compound  space group  system  method  remark  mean atomic volume [Å³ per atom]  observed
Zn5Se3STe  Cm, No. 8  +2% biaxial strain in the (001) plane  DFT-r2SCAN  -  24  -
V3MoW  Cmcm, No. 63  -  DFT-HSE06  -  14  -
Al  Cmcm, No. 63  -  MS-PBEl  -  18  Al (Fm-3m): volume 16.60 Å³/atom (diffraction)
MgYAuGa  F-43m, No. 216  -  DFT-PBEsol  -  20  -
CaPdGaGe  R3m  -  r2SCAN+D3(BJ)-ATM  -  21  -
Ca2Pd3In  R-3m, No. 166  -  DFT-PBEsol  -  20  -
InAl3P2Sb2  P-4m2, No. 115  -  r2SCANh+SOC  -  26  -
Hg3Al3Sb3SO2  Cm, No. 8  -  SevenNet-l3i5 (machine-learned potential)  -  27  -
MgCd2HgSSe3  Pm, No. 6  -  DFT (LDA)  -  26  -
Ti4Co3Cu  Pmmm  -  DFT-r2SCAN  doubtful  14  -
La3Y2LuSb3Bi3  Cm, No. 8  -  DFT-HSE06  -  33  -
Rh3Zn  P4/mmm, No. 123  -  DFT-HSE06  -  14  -
Sc4Ga5Si3  Cm  -  AM05  -  17  -
CdSnBr6  R-3  -  DFT-PBEsol  -  29  -
HfPdIn  P6_3/mmc, No. 194  -  r2SCAN+SOC  -  19  -
Zr2TiHfO8  C222, No. 21  -  DFT-PBEsol  -  13  -
LuSnO2  C2/m, No. 12  -  DFT-r2SCAN  -  17  -
SrMgAg  I4/mmm  -  WC  -  28  -
B2NP  Pmn2_1, No. 31  -  OFR2  -  9  -
Re2GaC  P6_3/mmc, No. 194  -  DFT-HSE06  -  12  -
Sc3Zn2Ga  P-3m1  -0.8% biaxial strain in the (0001) plane  HSEsol+SOC  -  18  -
InAlMo2O8  P-3m1, No. 164  -  BLYP  -  18  -
pyrochlore Lu2V2O7  -  +2.4% uniaxial strain along [110]  DFT-HSE06  -  11  -
ScInO2  P6_3/mmc, No. 194  -  vdW-DF-cx  -  14  -